Calculated properties

crystal; space group; system; theory; result; measured
BrCaSi; P-3m1; -; r2SCAN+rVV10; formation energy per atom -1.3 eV atom⁻¹; -
phenakite-type FLiBe; -; -; DFT-r2SCAN; magnetization M 0.0 μB/atom; -
CaGaGe; P63/mmc; -; DFT-r2SCAN; "width of the spectral range with hyperbolic behavior 0.00 eV; CIELAB chroma C*ab 2; CIE L* 77; a* (redness/greenness) 1; b* color value (+ yellow, − blue) 1; minimum plasma frequency over polarization directions 1.83 eV"; -
MoO2; I41/amd; -; DFT-r2SCAN; "crystallographic density Dx 6.62 g/cc; E_coh per atom 5.69 eV atom⁻¹; DOS(EF) 0.334 per eV per atom"; MoO2 (P21/c): density = 6.47 g/cm³ (given as specific gravity), cohesive energy = 6.03 eV per atom (heats of formation)
Li4MgSb2; R3m; -; DFT-r2SCAN; magnetization M 0.0 μB/atom; -
Na3SbSe3; P213; -; r2SCAN+rVV10; magnetization M 0.0 μB/atom; -
As4K2NiTa2; C222; -; r2SCAN+rVV10; static dielectric constant ε0 17; -
bismuth sulfoiodide; Pnma; -; r2SCAN+rVV10; formation energy per atom -0.5 eV atom⁻¹; formation enthalpy = -121.7 kJ/mol (powder, 298 K, EMF of concentration cells)
AgSb2S3Br; P21/m; -; DFT-r2SCAN; formation energy per atom -0.3 eV atom⁻¹; -
CaH2Pd3; P4/mmm; -; DFT-r2SCAN; formation energy per atom -0.4 eV atom⁻¹; -
titanium orthosilicate; Cmmm; temperature: 300, grain: 20; Boltzmann equation in r2SCAN; "average lattice thermal conductivity at 300 K from the Boltzmann transport equation with r2SCAN 25.12 W/(m K); 300 K lattice thermal conductivity (LTC) in the lowest-κ direction from r2SCAN Boltzmann transport calculations 19.02 W/(m K); κL anisotropy (max/min) at 300 K from the r²SCAN phonon BTE 1.91; mean phonon Γ/ω at 300 K (r2SCAN BTE) 1.9 %; off-diagonal fraction κOD/κL at 300 K (BTE, r2SCAN) 2 %; phonon thermal conductivity for 20 nm grains at 300 K calculated with r2SCAN 10.4 W/(m K)"; -
PaPt4Y; I4mm; -; DFT-PBEsol; "phonon-limited resistivity along the most conductive direction at 300 K 8.91 μΩ·cm; maximum-to-minimum directional resistivity ratio 2.43; resistivity due to phonon scattering at 77 K, calculated with Ziman's formula 2.08 μΩ·cm; phonon-limited temperature coefficient of resistivity α (300 K) 0.35 % per K; Drude scattering time τ at 300 K 28.4 fs; PBEsol plasma energy 3.94 eV"; -